Calculated properties

[HSE06] BaY2S3 (space group P-3m1), (10-10) surface, 10.3 Å film (remark: doubtful: it includes the strain energy of another functional's geometry): surface energy γ = 1.15 J/m²
[LDA] (11-20) AgCu2 surface (space group P-3m1), 4.0 Å film (remark: doubtful: the k-mesh, or the interpolation on it, may be too coarse): DOS near E_F (about ±0.2 eV) = 0.291 states/eV per atom
[r2SCAN] CaFeTeO6 (space group P312), neutral Ca interstitial, 27-atom cell, from the pure elements: ΔE_f = -4.63 eV
[LDA] AsAuO4 (space group I-4): calculated bandgap energy = 2.00 eV
[PBEsol] (010) Ba6FO5 surface (space group C2/m), 5.8 Å film (remark: doubtful): E_vac − E_F = 1.79 eV
[r2SCAN+rVV10] BC7K8 (space group P1), middle pair (remark: doubtful): calculated widest band gap in the vicinity of the Fermi level = 1.525 eV
[r2SCAN] O4Pb3 (space group Pbam), aluminum dopant on a lead site (Al_Pb) (site 1 of 2), 1 in 12 (remark: doubtful): cell parameter a = 6.890 Å
[PBEsol] (010) CoGe4NiRu2 surface (space group Cm), 5.6 Å film: surface energy γ = 1.77 J/m²
[r2SCAN] AlGa3Sb2As2 (space group Amm2): calculated bandgap energy = 0.45 eV
[LDA] (11-20) AgSb3 surface (space group R-3m), 12.6 Å film: E_vac − E_F = 4.59 eV
[HSEsol+SOC] (0001) In2Se surface (space group P6_3/mmc), 5.6 Å film (remark: doubtful: it includes the strain energy of another functional's geometry): surface energy γ = 0.25 J/m²
[HSE06] CsHS (space group I4/m): cell parameter a = 8.366 Å, cell length c = 9.222 Å, density ρ = 3.416 g/cm³, average nearest-neighbour interatomic distance = 1.987 Å, separation of the closest pair of atoms = 1.347 Å [expt.: a = 8.202, c = 9.024 Å (powder diffraction)]